Within r2SCAN, ZnMnCr4S8 (No. 216) is found to have a shear modulus G of 42 GPa and an elastic modulus of 109 GPa.
VTc2Si (No. 225) was studied in PBEsol, where its phonon-limited resistivity along the most conductive direction at 300 K equals 14.34 micro-ohm cm, its ratio of the largest to the smallest principal resistivity equals 1.00, its phonon-limited electrical resistivity at 77 K from the Ziman formula equals 1.50 micro-ohm cm, its temperature coefficient of the phonon-limited resistivity at 300 K equals 0.387 % per K, its τ_Drude(300 K) equals 13.3 fs and its ħω_p (PBEsol) equals 5.07 eV.
Within r2SCAN, Sr5Ir6O18 (No. 204) is found to have a density ρ of 7.77 g/cc, an energy above the lowest-energy combination of other phases of 148 meV per atom, a cohesion energy of 5.13 eV atom⁻¹ and a density of states at the Fermi energy of 0.46 per eV per atom.
Within r2SCAN, Mg2HgCdS4 (No. 121) is found to have a bulk modulus of 59 GPa.
Within HSE06, Hf3SiO8 (No. 121) is found to have a theoretical direct gap Eg^dir of 6.60 eV and a theoretical SOC-corrected band gap of 6.33 eV.
zinc-blende BePo was studied in Boltzmann equation in r²SCAN, where its coherence fraction κC/(κP + κC) at 300 K from r2SCAN BTE calculations equals 0.26 %, its max-to-min anisotropy ratio of the phonon thermal conductivity at 300 K from r²SCAN BTE calculations equals 1.00, its r2SCAN phonon thermal conductivity κph in the direction of poorest heat conduction at 300 K equals 49.2 W/m·K, its mean ratio of phonon line width to phonon frequency at 300 K (DFT-BTE, r2SCAN) equals 0.61 % and its mean κ_lat at T = 300 K obtained by solving the phonon Boltzmann equation with r2SCAN force constants equals 49.22 W/m·K.
Within Boltzmann equation in r²SCAN+U, with Cd's mass set to 200.6, CuCdMn2O6 (C2/m) (temperature: 300, mass of: Cd, mass: 200.6) is found to have a mean phonon Γ/ω at 300 K (r2SCAN+U BTE, atomic mass of one species altered) of 1.33 %, a relative coherence contribution to the lattice thermal conductivity at 300 K (BTE, r2SCAN+U, mass of one element modified) of 2.99 %, a proportion of heat-carrying phonon scattering caused by 4-phonon interactions at 300 K (Peierls-Boltzmann equation, r2SCAN with a Hubbard U correction, one element assigned a different mass) of 7.2 % and a Λ50 at 300 K (phonon BTE, r2SCAN+U, mass of one element changed) of 13.6 nm.
Within HSE06, Na2ZnSi3O8 (P21) is found to have an atomic volume of 12.9 Å³/atom. In the lab, it shows a volume of 12.84 Å³/atom (diffraction).